First-principles data

AM05 gives Ge replacing Be in cubic Be₄NiSi (F-43m) (1 out of 16) (remark: doubtful: it includes the strain energy of another functional's geometry) a ΔE_sub of 2.36 eV.

vdW-DF-cx predicts that the (0001) surface of LaAu3 (P63/mmc) (9.4 Å film) (remark: doubtful) has a density of states N(E) averaged over approximately EF ± 0.2 eV of 0.407 states/eV per atom.

r²SCAN predicts that the (11-20) surface of InGaMgO4 (R3m) (5.0 Å film) (remark: doubtful: it includes the strain energy of another functional's geometry) has a γ_surf of 1.39 J m-2.

LDA gives a neutral interstitial C atom in face-centered cubic Ru (27-atom supercell) a largest displacement magnitude among host-lattice atoms of 0.103 angstrom.

GW (G0W0@PBE) gives In3GaP4 (Amm2) a theoretical bandgap energy of 1.22 eV. As measured, In0.75Ga0.25P (P63mc) has a band gap of 1.6 eV (nanostructure, 10 K, photoluminescence assigned to band-to-band emission).

optB88-vdW gives rhombohedral GaTe (R3m) a theoretical min. direct gap of 0.192 eV. Measurements on GaTe (P63/mmc) find a smallest direct gap of 1.45 eV (film, optical transmission).

WC gives the (100) surface plane of permingeatite (Cu₃SbSe₄) (thickness t = 11.3 Å) (remark: doubtful: the cell's symmetry or starting geometry may have kept it from a lower structure) an electron work function of 5.34 eV.

PBE predicts that Zn substituting for Cd in Li4PdCdIn2 (R3m) (1 in 4) has a ΔE_sub of 0.03 eV.

PBEsol predicts that rutile TiO₂ (P4₂/mnm) has a direction-averaged optical dielectric constant of 7.962 and a n∞ (orientational average) of 2.822. Experiment gives it an electronic permittivity of 7.33 (rutile, low temperature) and a refractive index of 2.76 (rutile, average).

PBE predicts that orthorhombic MoCrO₄ (Cmmm) (remark: not the ground state) has a unit cell dimension a of 6.494 angstrom, a cell parameter along the b axis of 6.715 angstrom, a c-axis lattice parameter of 2.919 angstrom, a calculated density of 5.529 g/cc, an average nearest-neighbor distance of 1.950 angstrom and a minimum atomic pair distance r_min of 1.930 angstrom.

PBEsol gives a (001) slab of KI (thickness ≈ 11 Å, Na substituted for the outermost K) a theoretical min. direct gap of 3.346 eV.

PBEsol gives wurtzite MgSe a mean atomic volume of 26.1 Å³/atom.

LDA gives a sheet of alpha-SnO (P4/nmm) (2 layers) an E_vac − E_VBM of 4.53 eV. In experiments on SnO (P4/nmm), the ionisation energy is 4.65 eV (film, p-type, measured in air, photoelectron spectroscopy in air).

PBEsol predicts that As substituting for Si in WGeSi (I4mm) (1 in 9) has a density of states N(E) averaged over approximately EF ± 0.4 eV of 0.218 states/eV per atom.

SevenNet-l3i5 (machine-learned potential) predicts that a neutral Si vacancy defect (site 6 of 7) in monoclinic TaW₃GeSi₇ (Cm) (36-site supercell, all Δμ = 0 relative to the elemental phases) has a ΔEf of 1.54 eV.

PET-OMat-S (machine-learned potential) predicts that the (0001) surface of β-Ge3N4 (P63/m) (4.6 Å film) has a γ_surf of 2.00 J m-2.

MS2 predicts that Sn3Ge3N8 (C2) has a theoretical widest gap in the density of states around EF of 0.750 eV and a theoretical energy separation between the highest filled and lowest empty states of 0.750 eV.

PBE0@PBE gives a sheet of SnGeS2Se2 (Pm) (1 layer) (remark: doubtful) an E_vac − E_VBM of 6.60 eV.

r²SCAN predicts that rhombohedral NaBiO₃ (R-3c) has a CBM effective mass of 0.69 mₑ.

PBE predicts that N replacing O in rhombohedral YAlO₃ (R-3c) (x_N = 8.33%) has a total spin moment per cell of 1 Bohr magnetons and a max. atomic spin moment ms of 0.523 Bohr magnetons.

MACE-MPA-0 (machine-learned potential) gives orthorhombic Zn₃SO₂ (Cmc2₁) a mean atomic volume of 14.5 Å³/atom.

optB86b-vdW gives the (010) surface plane of lautite (CuAsS) (thickness t = 7.5 Å) a density of states N(E) averaged over approximately EF ± 0.2 eV of 0.295 states/eV per atom.

PBE+D3(BJ) predicts that a neutral interstitial H atom in orthorhombic LaAu₂ (Imma) (24-atom supercell) has a density of states N(E) averaged over approximately EF ± 0.4 eV of 0.698 states/eV per atom.

PBEsol predicts that orthorhombic ScVSi₄ (F222) (remark: without LO-TO splitting) has a highest Γ-point phonon frequency of 470 cm^-1.

PBEsol gives Pt2Mo-type VNi₂ (Immm) a mean atomic volume of 11.0 Å³/atom. Measurements on it find a volume of 11.57 Å³/atom (diffraction).

LDA predicts that PdRuIrNiSi8 (P2/m) has a density of states N(E) averaged over approximately EF ± 0.4 eV of 0.289 states/eV per atom.

HSE06 predicts that a sheet of ZnHgTi2O4Cl4 (remark: doubtful) has an electron affinity χ of 5.02 eV.

PBE+D3(BJ) predicts that a neutral Se vacancy defect (site 6 of 7) in trigonal ordered WS₀.₂₅Se₁.₇₅ (P3m1) (36-atom supercell) has a theoretical widest gap in the density of states around EF of 0.297 eV and a theoretical energy separation between the highest filled and lowest empty states of 0.240 eV.

PBE predicts that monoclinic Sc₂GeSiO₇ (Cm) has a mean atomic volume of 12.3 Å³/atom.

PBEsol predicts that a (110) slab of ordered Ta₀.₂₅Nb₀.₇₅ (slab thickness of about 12 Å) has an electron work function of 4.69 eV.

PBEsol predicts that In replacing Mg in cubic ordered Sc₃Mg₀.₅Cd₀.₅C (Fm-3m) (1 out of 4) has a unit cell dimension a of 9.073 angstrom, an average distance from the dopant site to its 12 nearest neighbors of 3.164 angstrom and a change in cell volume per atom of -0.578 %.

PBEsol gives Cd4Te3Se (P63mc) an E_f of -0.38 eV per atom.